Calculated properties

## 4H-SiC [P6_3mc, hexagonal], biaxial ε_∥ = -0.8%, (0001) plane
PBE results
remark: without LO-TO splitting
ω_max(Γ): 902 cm^-1
lab value: unstrained SiC (3-layer polytype, F-43m): highest zone-centre phonon 795 cm⁻¹ (Raman)

## Cu2CdSnSe4 [P-3m1], at 5 GPa
PBEsol results
remark: doubtful
DOS at E_F: 0.547 states/eV per atom

## W3O8 [Cmmm, orthorhombic], biaxial ε_∥ = +1.5%, (001) plane
PBE results
first-shell W bond distance (max.): 2.171 angstrom
lattice strain perpendicular to the (001) planes: -0.149 %

## BaHfSbBi [R3m, rhombohedral]
PBE results
E_f: -0.60 eV per atom

## Cd2SSe [P3m1, trigonal]
revPBE results
V/N: 28.6 A^3/atom

## Pt7Ni [P2/m, monoclinic]
PBEsol results
V/N: 14.5 A^3/atom

## Pb2SbVO6 [Pmm2, orthorhombic]
SCAN results
density of electronic states g(E) within roughly 0.2 eV on either side of the Fermi level: 0.149 states/eV per atom
spin polarisation near the Fermi level: 68.72 %
largest on-site spin moment: 1.286 μ_B

## ZrPtS4, 2D slab
SCAN results
VBM depth below vacuum: 6.21 eV